Computed values

Crystal  Symmetry  System  Theory  Calculated energy gap [eV]  experiment
tetragonal BiCdO2I  I4mm  -  DSH  2.69  BiCdO2I (alloy, I4/mmm): band gap = 2.52 eV (nanostructure, optical absorption edge)
orthorhombic Zr2Lu3YP6  Amm2  +1.5% (010) biaxial strain  DFT-r2SCAN  0.00  -